Computed values

formula	symmetry	case	method	remark	result	measured
Pt4Au3	R3m	+2% uniaxial strain along [0001]	DFT-LDA	-	cell parameter a 2.769 angstrom; unit-cell parameter c 49.59 angstrom; density ρ 20.75 g cm⁻³; average nearest-neighbor distance 2.769 angstrom; minimum distance from Pt to its nearest neighbors 2.769 angstrom; longest Pt bond length in the first coordination shell 2.872 angstrom	-
monoclinic NbWMo2S8	Cm	under an applied pressure of 3 GPa	PBE+D3(BJ)	-	cell parameter a 23.84 angstrom; lattice parameter b 3.165 angstrom; unit-cell parameter c 5.486 angstrom; density ρ 5.979 g cm⁻³; average nearest-neighbor distance 2.399 angstrom; minimum distance from Mo to its nearest neighbors 2.395 angstrom	-
rhombohedral MnWF6	R-3	+0.8% (0001) biaxial strain	GGA-PBE	-	cell parameter a 5.689 angstrom; unit-cell parameter c 14.22 angstrom; density ρ 4.408 g cm⁻³; average nearest-neighbor distance 2.004 angstrom; minimum distance from F to its nearest neighbors 1.987 angstrom; longest F bond length in the first coordination shell 2.121 angstrom	-
monoclinic RhCo4Ni	Cm	+2% (001) biaxial strain	GGA-PBE	-	cell parameter a 9.464 angstrom; lattice parameter b 2.622 angstrom; unit-cell parameter c 5.901 angstrom; density ρ 9.342 g cm⁻³; average nearest-neighbor distance 2.474 angstrom; minimum distance from Ni to its nearest neighbors 2.443 angstrom	-
L11 PtCu	-	-	GGA-PBEsol	-	cell parameter a 2.696 angstrom; unit-cell parameter c 12.77 angstrom; density ρ 16.03 g cm⁻³; average nearest-neighbor distance 2.637 angstrom; minimum distance from Pt to its nearest neighbors 2.637 angstrom; longest Pt bond length in the first coordination shell 2.696 angstrom	a = 2.7, c = 12.9 Å (L1_1 (rhombohedral, ordered)); PtCu (rhombohedral mineral, R-3m): density 15.63 g/cm³ (calculated from X-ray cell)
rhombohedral In5P4As	R3m	-	DFT-LDA	-	cell parameter a 4.154 angstrom; unit-cell parameter c 50.83 angstrom; density ρ 5.070 g cm⁻³; average nearest-neighbor distance 2.532 angstrom	-
Zn2STe	P63mc	-	GGA-PBEsol	-	cell parameter a 4.043 angstrom; unit-cell parameter c 13.26 angstrom; density ρ 5.137 g cm⁻³; average nearest-neighbor distance 2.403 angstrom	-
tetragonal Ti2TaNbRu4	P4/mmm	[110] axis strained uniaxially by +1%	r2SCAN meta-GGA	-	cell parameter a 4.420 angstrom; unit-cell parameter c 6.216 angstrom; density ρ 10.58 g cm⁻³; average nearest-neighbor distance 2.699 angstrom; minimum distance from Ti to its nearest neighbors 2.695 angstrom; longest Ti bond length in the first coordination shell 2.708 angstrom	-
PbFCl-type BiOBr	-	-	PBE+D3(BJ)	-	cell parameter a 3.936 angstrom; unit-cell parameter c 8.112 angstrom; density ρ 8.056 g cm⁻³; average nearest-neighbor distance 2.620 angstrom; minimum distance from Br to its nearest neighbors 3.183 angstrom; longest Br bond length in the first coordination shell 4.072 angstrom	a = 3.929, c = 8.115 Å (powder XRD), density 8.1 g/cm³
rhombohedral CoNiSi2As2	R3m	-	GGA-PBE	-	cell parameter a 4.082 angstrom; unit-cell parameter c 18.54 angstrom; density ρ 6.027 g cm⁻³; average nearest-neighbor distance 2.386 angstrom; minimum distance from Si to its nearest neighbors 2.337 angstrom; longest Si bond length in the first coordination shell 2.917 angstrom	-
rhombohedral NaSbTe2	R-3m	[0001] axis strained uniaxially by +3.6%	GGA-PBEsol	-	cell parameter a 4.321 angstrom; unit-cell parameter c 23.34 angstrom; density ρ 5.280 g cm⁻³; average nearest-neighbor distance 3.113 angstrom; minimum distance from Sb to its nearest neighbors 3.060 angstrom; longest Sb bond length in the first coordination shell 3.060 angstrom	unstrained NaSbTe2 (cubic, Fm-3m): density 5.24 g/cm³ (calculated from lattice parameters; quenched, metastable)
cubic SnSi3C4	P-43m	under an applied pressure of 12 GPa	GGA-PBEsol	-	cell parameter a 4.441 angstrom; density ρ 4.758 g cm⁻³; average nearest-neighbor distance 1.903 angstrom; minimum distance from Si to its nearest neighbors 1.879 angstrom; longest Si bond length in the first coordination shell 1.879 angstrom; relative volume change -5.325 %	-
TaNb2V3N6	Pm	-3% uniaxial strain along [010]	GGA-PBEsol	-	cell parameter a 5.665 angstrom; lattice parameter b 2.759 angstrom; unit-cell parameter c 7.413 angstrom; density ρ 8.870 g cm⁻³; average nearest-neighbor distance 2.089 angstrom; minimum distance from Nb to its nearest neighbors 2.106 angstrom	-
Ag2In	P63/mmc	at 2.5 GPa	GGA-PBE	-	cell parameter a 4.787 angstrom; unit-cell parameter c 5.791 angstrom; density ρ 9.552 g cm⁻³; average nearest-neighbor distance 2.808 angstrom; minimum distance from In to its nearest neighbors 2.764 angstrom; longest In bond length in the first coordination shell 3.120 angstrom	-
monoclinic MnCoW2O8	P2	[001] axis strained uniaxially by -2.25%	GGA-PBEsol	-	cell parameter a 4.663 angstrom; lattice parameter b 5.712 angstrom; unit-cell parameter c 4.832 angstrom; density ρ 7.864 g cm⁻³; average nearest-neighbor distance 1.888 angstrom; minimum distance from O to its nearest neighbors 1.816 angstrom	-
trigonal RuNiBi2	P-3m1	+0.8% (0001) biaxial strain	GGA-PBE	-	cell parameter a 4.193 angstrom; unit-cell parameter c 5.460 angstrom; density ρ 11.54 g cm⁻³; average nearest-neighbor distance 2.751 angstrom; minimum distance from Ru to its nearest neighbors 2.730 angstrom; longest Ru bond length in the first coordination shell 2.787 angstrom	-
tetragonal Hf2NbSiO8	P-4m2	under an applied pressure of 1.5 GPa	GGA-PBE	-	cell parameter a 3.497 angstrom; unit-cell parameter c 10.51 angstrom; density ρ 7.833 g cm⁻³; average nearest-neighbor distance 1.980 angstrom; mean bond length between the Nb site and its 4 nearest neighbours 1.981 angstrom	-
Hf5CN4	R-3m	+1.5% biaxial strain in the (0001) plane	DFT-LDA	-	cell parameter a 3.226 angstrom; unit-cell parameter c 38.34 angstrom; density ρ 13.84 g cm⁻³; average nearest-neighbor distance 2.250 angstrom; minimum distance from C to its nearest neighbors 2.258 angstrom; longest C bond length in the first coordination shell 2.258 angstrom	-
CuCl2	-	two-dimensional crystal	GGA-PBE	doubtful	cell parameter a 3.284 angstrom; lattice parameter b 7.662 angstrom	-
orthorhombic Sc6InN7	Immm	[010] axis strained uniaxially by -1.5%	GGA-PBE	-	cell parameter a 3.232 angstrom; lattice parameter b 4.478 angstrom; unit-cell parameter c 22.57 angstrom; density ρ 4.906 g cm⁻³; average nearest-neighbor distance 2.235 angstrom; minimum distance from In to its nearest neighbors 2.239 angstrom	-
ZrGe2N4	R3m	+3% uniaxial strain along [0001]	GGA-PBEsol	-	cell parameter a 5.988 angstrom; unit-cell parameter c 15.53 angstrom; density ρ 6.043 g cm⁻³; average nearest-neighbor distance 1.975 angstrom; minimum distance from Ge to its nearest neighbors 1.864 angstrom; longest Ge bond length in the first coordination shell 2.109 angstrom	-
orthorhombic Ge3Si3N8	Imm2	[100] axis strained uniaxially by -1.5%	GGA-PBE	-	cell parameter a 5.599 angstrom; lattice parameter b 5.700 angstrom; unit-cell parameter c 8.101 angstrom; density ρ 5.320 g cm⁻³; average nearest-neighbor distance 1.865 angstrom; minimum distance from Ge to its nearest neighbors 1.860 angstrom	-
WMoSe4	-	sheet	GGA-PBEsol	-	cell parameter a 3.269 angstrom; lattice parameter b 5.663 angstrom; average nearest-neighbor distance 2.518 angstrom; vertical distance between the top and bottom atoms 3.338 angstrom	-
monoclinic GeC5Si2	Cm	[100] axis strained uniaxially by +1%	r2SCAN meta-GGA	-	cell parameter a 9.963 angstrom; lattice parameter b 2.989 angstrom; unit-cell parameter c 5.216 angstrom; density ρ 4.095 g cm⁻³; average nearest-neighbor distance 1.749 angstrom; minimum distance from C to its nearest neighbors 1.581 angstrom	-